First-principles data

Ta$_2$HfC$_3$ (No. 139) by r²SCAN => volume 11.5 Å³ per atom
SnGe (No. 216), (001) biaxial strain, ε = +1.6% by MACE-MPA-0 (machine-learned potential) => volume 28.8 Å³ per atom
AlBN$_2$ (No. 115), (110) biaxial strain, ε = +1% by optB88-vdW => volume 8.3 Å³ per atom
ZnO, -2% uniaxial strain parallel to [0001] by PET-OMAD-S+D3(BJ) (machine-learned potential) => volume 11.5 Å³ per atom [experiment: unstrained ZnO (P63mc): volume = 11.90 Å³/atom (293 K, diffraction)]